Simulation summary

revPBE+D3(BJ) gives AgTe2Se [I4/mmm] a bulk modulus B_0 of 69 GPa. PBE predicts that CsTlClI [P4mm] (remark: doubtful) has a hole eff. mass (directional harmonic avg.) of 0.517 m₀. PBE gives a sheet of MoWS4 [Pmmn] (number of layers: 3) a calculated band gap E_g of 1.05 eV. As measured, MoWS4 (alloy, P63/mmc) has an optical gap of 1.87 eV (1 layer, reflectance contrast at room temperature). PBEsol predicts that delafossite CuLaO2 [R-3m] has a mean atomic volume of 17.8 A^3/atom. When CuLaO2 (R-3m) is measured, the volume is 18.10 Å³/atom (diffraction). PBE predicts that NiPtGeSi(010) [Pmc21] (11.8 Å thick film) (remark: doubtful: it includes the strain energy of another functional's geometry) has a surface energy γ of 1.72 J/m^2. PBE gives NiPdTe4(010) [C2/m] (8.0 Å thick film) a mean distance to the closest neighbouring atom of 2.564 Å, a distance between the top and bottom atomic planes of the slab of 6.302 Å and a shortest interatomic distance of 2.484 Å. PBE predicts that NiFeTe2(11-20) [P-3m1] (7.8 Å thick film) (remark: doubtful: it includes the strain energy of another functional's geometry) has a surface energy γ of 0.27 J/m^2. MACE-MPA-0 (machine-learned potential) predicts that Zn4SeTe3 [Amm2] has an E_f of -0.54 eV/atom.